First-principles data

1. SrTiPt (P4/nmm), fixed SrHfPt cell: PBEsol+DMFT computed energy gap 0.0 eV
2. trirutile MgTa$_2$O$_6$: HSE06 computed energy gap 4.5 eV; vs expt.: band gap = 4.28 eV (absorption edge in optical transmission)
3. CaO$_2$ (Cmcm): DD-r2SCANH computed energy gap 6.3 eV
4. In$_2$Ga$_2$PAs$_3$ (P3m1), +3.6% uniaxial strain parallel to [0001]: PBEsol computed energy gap 0.0 eV
5. ordered Ba$_{0.25}$Sr$_{0.75}$S (Cmmm): TM computed energy gap 2.3 eV
6. NbAuAl (I4mm): HSE06 computed energy gap 0.0 eV
7. Li$_2$TiF$_6$ (P$\bar{3}$1m): r2SCANh computed energy gap 6.3 eV
8. ScTi$_2$Al$_4$ (I4/mmm): LDA computed energy gap 0.0 eV
9. Ni$_7$Cu (Fm$\bar{3}$m): HSE06 computed energy gap 0.0 eV
10. ordered Cd$_{0.25}$Mg$_{0.75}$Te (Pmm2): SG4 computed energy gap 1.9 eV; vs expt.: Cd0.25Mg0.75Te (alloy, F-43m): band gap = 2.8 eV (film)
11. ZrRhPtIn (I$\bar{4}$m2): vdW-DF3-opt2 computed energy gap 0.0 eV
12. Pd$_4$Al$_3$ (Immm): HSE06 computed energy gap 0.0 eV
13. ZnBeSe$_2$ (I$\bar{4}$2d), [110], [001] shear strain component = +3%: PBEsol computed energy gap 2.4 eV
14. Cu$_2$CaSiS$_4$ (I$\bar{4}$2m): RS-DDH computed energy gap 3.0 eV
15. In5PSb4 (R3m), +3% biaxial strain in the (0001) plane: HSE06 (remark: doubtful: the gap is so narrow that the bands may be crossed or inverted) computed energy gap 0.1 eV
16. BaSr2Zn (P4/mmm): PBEsol computed energy gap 0.0 eV